First-principles data

[GGA-PBE] (10-11) hexagonal GeSb2Te4 surface (R-3m, No. 166), 11.2-Å-thick slab (remark: doubtful): density of states within about 0.2 eV of the Fermi energy = 0.394 states/eV per atom
[GGA-PBEsol] (11-20) AlCu surface (P-6m2, No. 187), 6.9-Å-thick slab: specific surface energy = 1.26 J/m²
[PET-OMat-S (machine-learned potential)] Nb4CN4 (I4/m, No. 87): isotropic shear modulus μ (Hill approximation) = 109.2 GPa, Young's modulus E in the Hill approximation = 281.4 GPa, elastic stiffness coefficient c11 = 317.9 GPa, elastic stiffness coefficient c12 = 97.31 GPa, elastic stiffness coefficient c13 = 182.1 GPa, elastic stiffness coefficient c33 = 573.1 GPa
[GGA-PBE] half-Heusler TiPtGe, neutral Pt-site vacancy (V(Pt)), 24-atom cell, μi = μi(pure element): formation energy = 3.15 eV
[GGA-PBEsol] ordered PbZr0.5Ti0.5O3 (P4mm, No. 99), Sb atom occupying a Pb lattice site (Sb(Pb)) (site 2 of 2), site fraction 1/6: substitutional energy = 1.36 eV
[SevenNet-0 (machine-learned potential)] ordered Sn0.75Si0.25 (P-4m2, No. 115): volume per atom = 31.7 A^3/atom
[vdW-DF-cx] β-TaNO (P21/c), (001) surface, 5.1 Å film (remark: doubtful: it includes the strain energy of another functional's geometry): specific surface energy = 1.89 J/m²
[PBE+D3(BJ)] Sc2CuS3Se (P-6m2, No. 187), Br atom occupying a Se lattice site (Br(Se)), site fraction 1/4: a = 3.755 Å, length of lattice vector c = 11.93 Å, ⟨dNN⟩ (dopant site, 6-fold coordination) = 2.918 Å, ΔV_atom/V_atom = -0.233 %
[r²SCAN+D3(BJ)-ATM] (10-10) hexagonal InN surface, 9.2-Å-thick slab: IP = 5.21 eV
[GGA-PBEsol] ordered SnS0.5Se0.5 (R-3m, No. 166): a = 4.138 Å, length of lattice vector c = 20.20 Å
[GGA-PBE] (11-20) Ba2OS surface (P3m1, No. 156), 6.9-Å-thick slab: CBM depth below vacuum = 1.73 eV
[MS2] GaAl2P3 (P3m1) (remark: doubtful: it includes the strain energy of another functional's geometry): formation energy per atom = -0.65 eV per atom
[GGA-PBEsol] (001) orthorhombic TiNiSi surface (Pnma, No. 62), 10.4-Å-thick slab: specific surface energy = 2.93 J/m²
[HSE06@PBE] GaBiSb6Se4Te8, two-dimensional (2D) nanosheet: computed band gap Eg = 0.74 eV
[LDA] GeBi2Te4 (R3m, No. 160), two-dimensional (2D) nanosheet, layer count 1 (remark: doubtful): CBM depth below vacuum = 4.47 eV
[GGA-PBE] TiCuAl4 (I-4m2): a = 3.930 Å, length of lattice vector c = 23.58 Å
[GGA-PBEsol] Mg2MnB6 (C2/m, No. 12): magnetization M = 0.26 μ_B/atom
[PBE+D3(BJ)] CsNa3 (P4/mmm): formation energy per atom = 0.06 eV per atom
[GGA-PBEsol] stishovite (SiO2), (101) surface, 6.8-Å-thick slab: computed band gap Eg = 4.46 eV; vs expt.: bulk SiO2 (P42/mnm): optical gap 8.75 eV (single crystal, 290 K, optical absorption threshold)
[PBE+D3(BJ)] rhombohedral WS2, Sb atom occupying a S lattice site (Sb(S)) (site 1 of 2), x_Sb = 12.5% (remark: doubtful): length of lattice vector c = 18.21 Å
[GGA-PBEsol] GaAlN2 (Cm), neutral Ga-on-Al antisite (site 2 of 3), 36-atom cell: computed largest spacing between adjacent energy levels near the Fermi level = 2.820 eV, computed gap between the highest occupied and lowest unoccupied levels = 2.820 eV
[LDA] Re2WO9 (P-3m1, No. 164): D_calc = 7.274 g cm⁻³, average distance between W and its 6 nearest neighbours = 1.896 Å
[HSE06@PBE] wurtzite AlN (P63mc): computed largest spacing between adjacent energy levels near the Fermi level = 5.376 eV, computed gap between the highest occupied and lowest unoccupied levels = 5.376 eV; vs expt.: band gap 6.2 eV (wurtzite, 298 K)
[SevenNet-0 (machine-learned potential)] AsPNb2O8 (Pc): formation energy per atom = -2.03 eV per atom